DFT results

PBEsol predicts that YAl3O6 in R3 has an electron effective mass of 0.43 m_e.

When Ba (Im-3m) is measured, the shear modulus is 4.86 GPa (A2, 298 K), the Young's modulus is 12.7 GPa (bcc), the C11 is 12.6 GPa (single crystal), the C12 is 8 GPa (single crystal), the C44 is 9.5 GPa (single crystal) and the Poisson's ratio is 0.28 (bcc). PET-OMAD-S (machine-learned potential) gives bcc Ba a shear modulus (Hill average) of 5.41 GPa, a Young's modulus (Hill average) of 13.01 GPa, an elastic constant C11 of 13.54 GPa, an elastic constant C12 of 4.14 GPa, an elastic constant C44 of 5.95 GPa and a Poisson's ratio (Hill average) of 0.202.

Experimentally, HfO2 (monoclinic, P21/c) at ambient pressure has a band gap of 5.8 eV. HSE06@PBE predicts that m-HfO2 (external pressure of 12 GPa) has a calculated band gap of 6.45 eV.

SCAN gives Au2AlSn in P-6m2 (remark: doubtful: it includes the strain energy of another functional's geometry) a formation energy of -0.37 eV/atom.

Measurements on In0.4Ga0.6As (alloy, F-43m) find a band gap of 0.9 eV (polycrystal, direct, n-type, extrapolated to 0 K, optical absorption). PBEsol predicts that ordered In0.4Ga0.6As in R3m has a calculated band gap of 0.00 eV.

GW (G0W0@PBE) gives K3As in P63/mmc a calculated band gap of 0.48 eV.

r2SCAN predicts that Pt3NiGeSi3 in Pm (-1.6% biaxial strain in the (001) plane) has a density of states within about 0.2 eV of the Fermi level of 0.294 states/eV per atom.

HSEsol predicts that Nb2WVO8 in Cmm2 ((001) in-plane biaxial strain of -1.5%) has a calculated band gap of 0.00 eV.

PBE predicts that ordered Ga0.5In0.5Sb in C2/m has a density of 6.798 g/cm³, a mean distance to the nearest neighbour of 2.949 Å, a lattice constant a of 7.956 Å, a lattice constant b of 3.295 Å, a lattice constant c of 8.031 Å and a β of the conventional cell of 96.57 °.

PBE+D3(BJ) predicts that HfPtSe2Te2 in P2/m has a formation energy of -0.63 eV/atom.

PBE gives TiSi2O6 in C2 ((001) in-plane biaxial strain of -1.5%) a hole mass (harmonic mean over directions) of 2.622 m_e, an energy relative to the unstrained cell of 1.812 meV/atom and a mean in-plane stress, positive in tension of -0.948 GPa.

PBE predicts that BaSrLaRuO6 in R3 ((0001) in-plane biaxial strain of -1.5%) has a largest spin moment on one atom of 1.544 μB, an energy relative to the unstrained cell of 4.628 meV/atom and a mean in-plane stress, positive in tension of -3.050 GPa.

HSE06 predicts that TaNbTe8 in P422 has a calculated band gap of 0.00 eV.

Experiment gives MnPtSb (F-43m) a saturation moment per atom of 1.38 μB. PBEsol predicts that MnPtSb in F-43m has a magnetic moment of 1.35 μB/atom.

Experiment gives TiPt (Pm-3m) a = 3.192 Å (diffraction). PBEsol predicts that beta-TiPt has a density of 13.03 g/cm³, a mean distance to the nearest neighbour of 2.719 Å, a lattice constant a of 3.140 Å and a mean distance from the Pt site to its 8 nearest neighbours of 2.719 Å.

PBE predicts that PdNi2 in P-3m1 has a volume of 12.6 Å³/atom.

PBEsol predicts that ordered Ge0.1Si0.9 in Cm has a lattice constant a of 12.79 Å, a lattice constant b of 3.863 Å, a lattice constant c of 9.444 Å, a density of 2.662 g/cm³, a mean distance to the nearest neighbour of 2.356 Å and a β of the conventional cell of 119.5 °.

SevenNet-0 (machine-learned potential) gives Al3Mn in Pm-3m a longitudinal speed of sound in a polycrystal of 5.226 km/s, a transverse speed of sound in a polycrystal of 2.100 km/s and an elastic Debye temperature of 292.9 K.

PET-OMat-S (machine-learned potential) gives NbCr3O8 in Pm a volume of 11.8 Å³/atom.

MACE-MPA-0 (machine-learned potential) gives SrCaScIrO6 in F-43m a lowest optical phonon at the zone centre (negative if imaginary) of -175.9 cm⁻¹.

PBE+D3(BJ) predicts that 1T-NbSe2 has a density of states within about 0.2 eV of the Fermi level of 0.546 states/eV per atom and a mean Fermi velocity of 5.143 10⁵ m/s.

r2SCAN predicts that insoluble anhydrite (CaSO4) (+1.6% uniaxial deformation along [100]) has a longest distance from S to its first shell of neighbours of 1.476 Å and a mean transverse strain of -0.201 %.

PBEsol predicts that a 2D form of ordered Hf0.5Ti0.5Se1.5Te0.5 (at the lattice parameters of HfZrSe3Te) (remark: doubtful) has a density of states within about 0.2 eV of the Fermi level of 0.187 states/eV per atom.

HSE06@PBE predicts that ordered Mg0.75Zn0.25O in Pmmm has a calculated band gap of 4.90 eV.